First-principles data

monoclinic Li6CoV(CO3)2(PO4)2 (space group Pm) / r2SCAN+U / net magnetic moment μ: 0.00 μB per atom
monoclinic K2HgPt(CN)6·2H2O (space group P2_1/c) / r2SCAN with spin–orbit coupling / spin splitting ΔEVB: 0.00 meV / valence-band linear Rashba/Dresselhaus spin-splitting coefficient: 0.00 eV Å / conduction-band spin splitting: 0.00 meV / CB spin-splitting coefficient α: 0.00 eV Å
triclinic C16H20Cl2FeMnN6O2 (space group P-1) / r2SCAN+rVV10 / volume: 9.6 Å³/atom [lab value: volume = 10.28 Å³/atom (298 K, diffraction)]
triclinic C8H6N4OS (space group P-1) / r2SCAN+rVV10 / main component Vzz of the EFG tensor at O: 16.4 ×10²¹ V/m² / oxygen electric field gradient (EFG) asymmetry parameter: 0.21 / abs(CQ) for O: 10.1 MHz / highest O NQR frequency: 3.02 MHz / main component Vzz of the EFG tensor at S: -18.1 ×10²¹ V/m² / sulfur electric field gradient (EFG) asymmetry parameter: 0.23
W2Al3Ge (space group P1) / r2SCAN meta-GGA / unscreened plasma frequency: 2.45 eV / square root of the mean-square Fermi velocity: 4.04 ×10⁵ m/s / ρ0λ product: 35.9 ×10⁻¹⁶ Ω m² / minimum plasma energy ħω_p: 2.31 eV / largest principal plasma frequency: 2.70 eV / product of resistivity and electron mean free path along the most favourable axis: 28.4 ×10⁻¹⁶ Ω m²
monoclinic Fe2RhPt6 (space group C2/m) / r2SCAN meta-GGA / volume magnetization μ0M: 0.82 T / Fermi-level spin polarization: -10 %
orthorhombic CsBaCoF6 (space group Imma) / r2SCAN+U / E above hull: 31 meV per atom / crystal density: 4.36 g cm⁻³
Y4RuAl (space group C2/c), 99Ru Mössbauer spectrum / r2SCAN meta-GGA / isomer shift (IS) at the Ru site relative to Ru metal: 0.19 mm/s / quadrupolar coupling constant at the Ru nucleus: -1.08 mm/s / main component Vzz of the EFG tensor at Ru: -13.9 ×10²¹ V/m² / ruthenium electric field gradient (EFG) asymmetry parameter: 0.23
trigonal AgZnRuF6 (space group P-31c) / r2SCAN shifted to the HSE06 gap / calculated optical absorption onset relative to Eg: 0.01 eV / direct absorption onset at α = 10 μm⁻¹: 5.28 eV / direct absorption coefficient at 589 nm: 0.00 per μm / ideal PCE at 0.5 μm absorber thickness (direct transitions only): 4.8 %
orthorhombic Ba5GaIr2O11 (space group Pnma) / r2SCAN meta-GGA / spacing between the uppermost valence band and the next one of like spin: 0.00 eV
orthorhombic Sr3WN4 (space group Pmn2_1) / r2SCAN meta-GGA / shear modulus: 17.4 GPa / Young's modulus: 48.7 GPa / Poisson ratio (ν): 0.40 / crystal density: 5.38 g cm⁻³ / incompressibility K: 74.0 GPa / A^U: 5.3
trigonal Rh2Ir2Cu (space group P-3m1) / r2SCAN meta-GGA / average partial charge on rhodium by Bader partitioning: -0.06 e / average partial charge on iridium by Bader partitioning: -0.03 e / average partial charge on copper by Bader partitioning: 0.17 e
trigonal Sc2In4O9 (space group P-3c1) / r2SCAN meta-GGA / shear modulus: 72.5 GPa / Young's modulus: 192 GPa / Poisson ratio (ν): 0.32 / crystal density: 6.18 g cm⁻³ / incompressibility K: 179 GPa / A^U: 0.10
orthorhombic BaLu2CoO5 (space group Pnma) / HSE06 hybrid DFT / calculated energy band gap: 3.92 eV
LaAu3Bi (space group Cmcm) / r2SCAN meta-GGA / E_f: -0.55 eV/atom
Sr3VO6 (space group Cmc21) / r2SCAN meta-GGA / C44: 36.7 GPa / C55: 36.6 GPa / C66: 18.3 GPa
trigonal AcNiSbH (space group P3m1) / r2SCAN meta-GGA / volume: 19.8 Å³/atom
rhombohedral CuCoS2 (space group R-3m) / r2SCAN shifted to the HSE06 gap / ordinary index no at 589 nm (E ⊥ c): 3.66 / refractive index along the c axis at 589 nm: 3.67
rhombohedral Rb2InSbI6 (space group R3) / r2SCAN+rVV10 / E above hull: 83 meV per atom / cohesive energy of the solid: 2.51 eV/atom / crystal density: 4.30 g cm⁻³ / SOC-corrected formation energy: -0.912 eV/atom
triclinic Na2Ni5O10 (space group P-1) / r2SCAN+U / Ni–O nearest-neighbor distance: 1.85 Å / Na–O nearest-neighbor distance: 2.32 Å
triclinic AgNi2F6 (space group P-1) / r2SCAN+U / shear modulus: 21.8 GPa / Young's modulus: 58.5 GPa / Poisson ratio (ν): 0.34 / crystal density: 4.95 g cm⁻³ / incompressibility K: 50.9 GPa / A^U: 1.5
orthorhombic HfZrRh2 (space group Amm2) / r2SCAN meta-GGA / unscreened plasma frequency: 4.19 eV / square root of the mean-square Fermi velocity: 4.35 ×10⁵ m/s / ρ0λ product: 12.9 ×10⁻¹⁶ Ω m² / minimum plasma energy ħω_p: 3.31 eV / largest principal plasma frequency: 4.98 eV / product of resistivity and electron mean free path along the most favourable axis: 9.28 ×10⁻¹⁶ Ω m²
tetragonal Ni2RhPtSi2 (space group P4mm) / r2SCAN meta-GGA / average interband ε₂ between 800 and 2500 nm: 16
monoclinic Sr2La2MgMnO8 (space group C2/m) / r2SCAN+U / abs(CQ) for Mn: 37.0 MHz / highest Mn NQR frequency: 10.4 MHz
monoclinic BiSn5Se6 (space group C2/m) / r2SCAN+rVV10 / main component Vzz of the EFG tensor at Bi: -23.6 ×10²¹ V/m² / bismuth electric field gradient (EFG) asymmetry parameter: 0.48 / abs(CQ) for Bi: 241 MHz / highest Bi NQR frequency: 39.3 MHz
Ca2Pt2In3Sn (space group Cm) / r2SCAN meta-GGA / L* value: 76 / a* (CIELAB colour): 3 / CIELAB b*: -3 / CIELAB chroma: 4
TaCo3Zn2 (space group Cmmm) / r2SCAN meta-GGA / Co–Zn nearest-neighbor distance: 2.49 Å / Ta–Co nearest-neighbor distance: 2.50 Å
Mg6In2N (space group P4/mmm) / r2SCAN meta-GGA / imaginary part of the interband dielectric function at 0.5 eV: 69 / imaginary part of the interband dielectric function at 0.75 eV: 50 / imaginary part of the interband dielectric function at 1 eV: 32 / imaginary part of the interband dielectric function at 1.25 eV: 28 / imaginary part of the interband dielectric function at 1.5 eV: 25 / imaginary part of the interband dielectric function at 2 eV: 21
Sr2ZnNi2(PO4)4 (space group P1) / r2SCAN+U / shear modulus: 36.0 GPa / Young's modulus: 92.8 GPa / Poisson ratio (ν): 0.29 / crystal density: 4.06 g cm⁻³ / incompressibility K: 72.1 GPa / A^U: 0.65
hexagonal Hf3Zr3PtBi2 (space group P-62m) / r2SCAN meta-GGA / L* value: 78 / a* (CIELAB colour): -2 / CIELAB b*: 7 / CIELAB chroma: 7
triclinic MgNiZn3 (space group P1) / r2SCAN meta-GGA / imaginary part of the interband dielectric function at 0.5 eV: 93 / imaginary part of the interband dielectric function at 0.75 eV: 59 / imaginary part of the interband dielectric function at 1 eV: 40 / imaginary part of the interband dielectric function at 1.25 eV: 31 / imaginary part of the interband dielectric function at 1.5 eV: 28 / imaginary part of the interband dielectric function at 2 eV: 25
monoclinic InGa2UCl8 (space group P2/m) / r2SCAN+rVV10 shifted to the HSE06 gap / calculated optical absorption onset relative to Eg: 0.06 eV / direct absorption onset at α = 10 μm⁻¹: 1.87 eV / direct absorption coefficient at 589 nm: 16 per μm / ideal PCE at 0.5 μm absorber thickness (direct transitions only): 27.7 %